Simulation summary

ordered Sn0.25Ge0.25Si0.5O2 (Immm), +1% [100] uniaxial strain by rigid-ion Morse (force field) => strain energy 1.015 meV per atom, applied uniaxial stress (σ > 0 for tension) 3.388 GPa
intermetallic TiNbCu3 (I4mm), (001) biaxial strain, ε = +0.5% by PBEsol => volume 13.7 Å³ per atom
GeHf5N8 (Pm) by r2SCAN => mean electronic dielectric constant ε_∞ 6.052, direction-averaged n(0) 2.460
Li3As (P63/mmc), on the lattice of Li3Sb by LDA => elastic tensor component C33 55.09 GPa, elastic tensor component C44 14.15 GPa, polycrystalline Poisson's ratio ν (Hill average) 0.130, longitudinal sound velocity v_l (polycrystalline) 4.262 km/s, transverse sound velocity v_t of the polycrystalline aggregate 2.780 km/s, Debye temperature derived from elastic moduli 343.4 K
Sc4AlN5 (R-3m), -3.6% biaxial strain in the (0001) plane by PBE => volume 10.2 Å³ per atom
TaWN2 (P3m1) by PBE => volume 12.6 Å³ per atom
chromium niobium sulfide CrNb3S6 (P6322) by PBEsol (remark: doubtful) => total magnetic moment per atom 0.30 Bohr magnetons per atom [observed: saturation moment per atom = 0.29 μB (sqrt3 x sqrt3 Cr-intercalated 2H-NbS2, 4.2 K, M(H) magnetometry)]
W3MoSe4Te4 (Pm), +2.4% uniaxial strain along [100] by LDA => calculated E_g^dir 0.872 eV
intermetallic Fe3Co2Ni3 (P-4m2) by PBEsol => a-axis length 3.467 Å, c lattice constant 7.173 Å, crystal density 8.886 g cm⁻³, average nearest-neighbor distance 2.452 Å
MgCu2ZrO4 (P-6m2) by AM05 (remark: doubtful: it includes the strain energy of another functional's geometry) => E_form -1.70 eV atom⁻¹
InBi (Fm-3m) by PBE => DOS within ~0.2 eV of E_F 0.694 states/eV per atom, average electron speed at the Fermi level 10.24 10⁵ m/s
lithium nickel fluoride LiNi5F12 (Cmmm) by PBE+U => E_form -2.34 eV atom⁻¹